{"formula": "MgTiAgIn", "sg": "#99", "xc": "LAK", "volume per atom [Å³/atom]": 19.9}
{"formula": "Ba2TiSnO6", "sg": "Fm-3m", "xc": "DFT-LDA", "volume per atom [Å³/atom]": 12.9}
{"formula": "TiNi2Pt2", "sg": "C2/m", "xc": "EAM (force field)", "volume per atom [Å³/atom]": 13.5}
{"formula": "La2PtAl3", "sg": "#166", "case": "external pressure of 0.5 GPa", "xc": "DFT (PBEsol)", "volume per atom [Å³/atom]": 20.5}
{"formula": "Nb3Au", "sg": "#223", "xc": "DFT (PBEsol)", "volume per atom [Å³/atom]": 17.3, "measured": "volume = 17.73 Å³/atom (diffraction)"}
{"formula": "CdSn3S4", "sg": "#123", "xc": "PET-OMat-S (machine-learned potential)", "volume per atom [Å³/atom]": 24.0}
{"formula": "AgZn2GaSe4", "sg": "#121", "case": "+1.2% strain applied along the [110] axis", "xc": "r2SCAN meta-GGA", "volume per atom [Å³/atom]": 23.9}
{"formula": "W2Si", "sg": "#140", "xc": "r2SCAN meta-GGA", "volume per atom [Å³/atom]": 14.4}
{"formula": "ordered K0.5Rb0.5SrBi", "sg": "#99", "xc": "DFT (PBEsol)", "volume per atom [Å³/atom]": 45.5}
{"formula": "MnAu", "sg": "P4/mmm", "xc": "HSE06 hybrid DFT", "volume per atom [Å³/atom]": 17.2}
{"formula": "PtFe2Ni", "sg": "#166", "xc": "MACE-MPA-0 (machine-learned potential)", "volume per atom [Å³/atom]": 13.1}
{"formula": "SrTiN2", "sg": "#166", "xc": "PET-OMAD-S (machine-learned potential)", "volume per atom [Å³/atom]": 12.5}
{"formula": "Ag2GeS2Te", "sg": "#36", "xc": "PBEsol+D3(BJ)", "volume per atom [Å³/atom]": 23.5}
{"formula": "ordered In2.5Al0.5P2Bi", "sg": "#156", "xc": "r2SCAN meta-GGA", "volume per atom [Å³/atom]": 28.6}
{"formula": "LiSnNO", "sg": "R3m", "xc": "SevenNet-l3i5 (machine-learned potential)", "volume per atom [Å³/atom]": 13.9}
{"formula": "Pb6HgSe7", "sg": "#139", "xc": "optB88-vdW", "volume per atom [Å³/atom]": 30.2}
{"formula": "ordered Ga0.5Al0.5As0.5Sb0.5", "sg": "#156", "xc": "DFT-LDA", "volume per atom [Å³/atom]": 25.0}
{"formula": "MoNb2CN2", "sg": "#139", "xc": "r2SCAN meta-GGA", "volume per atom [Å³/atom]": 10.7}
{"formula": "Pd5Hg", "sg": "#65", "xc": "PET-OMat-S (machine-learned potential)", "volume per atom [Å³/atom]": 16.2}
{"formula": "Ti4PtCu", "sg": "#65", "xc": "DFT (PBEsol)", "remark": "doubtful: it relaxed to a cell whose proportions differ from the given one's by over 8%", "volume per atom [Å³/atom]": 15.2}
{"formula": "Rb2SeCl4Br2", "sg": "#139", "xc": "r2SCAN meta-GGA", "volume per atom [Å³/atom]": 30.2}
{"formula": "TiPt2S5Se", "sg": "#156", "xc": "rVV10", "volume per atom [Å³/atom]": 20.0}
{"formula": "KMg4SbBi2", "sg": "P4/mmm", "xc": "r2SCAN meta-GGA", "volume per atom [Å³/atom]": 31.5}
{"formula": "GaSe (gallium selenide)", "sg": "#194", "xc": "DFT-LDA", "volume per atom [Å³/atom]": 23.6, "measured": "GaSe (P-6m2): volume = 24.14 Å³/atom (diffraction)"}
{"formula": "ordered Cd0.4Zn0.6S0.4Te0.6", "sg": "#160", "case": "external pressure of 1 GPa", "xc": "Stillinger-Weber (force field)", "volume per atom [Å³/atom]": 26.3}
{"formula": "ordered Al0.8In0.2P0.8Sb0.2", "sg": "#82", "xc": "DFT (PBEsol)", "volume per atom [Å³/atom]": 22.9}
{"formula": "Zn2GeO4 (zinc germanate)", "sg": "#65", "xc": "r2SCAN meta-GGA", "volume per atom [Å³/atom]": 10.4, "measured": "Zn2GeO4 (R-3): volume = 13.41 Å³/atom (diffraction)"}
{"formula": "SnPb3Ge4Si4", "sg": "#1", "xc": "HSE06 hybrid DFT", "volume per atom [Å³/atom]": 26.5}
{"formula": "ordered Al0.75Ga0.25P0.5As0.5", "sg": "#25", "xc": "PET-OMAD-S (machine-learned potential)", "volume per atom [Å³/atom]": 21.6}
{"formula": "hawleyite (cadmium sulphide)", "xc": "r2SCAN meta-GGA", "volume per atom [Å³/atom]": 25.5, "measured": "volume = 24.81 Å³/atom (diffraction)"}
{"formula": "Ag2ZnSnSTe3", "sg": "#8", "xc": "r2SCAN meta-GGA", "volume per atom [Å³/atom]": 29.6}
{"formula": "ordered ZnS0.4Se0.6", "sg": "#44", "xc": "PBEsol+D3", "volume per atom [Å³/atom]": 21.0}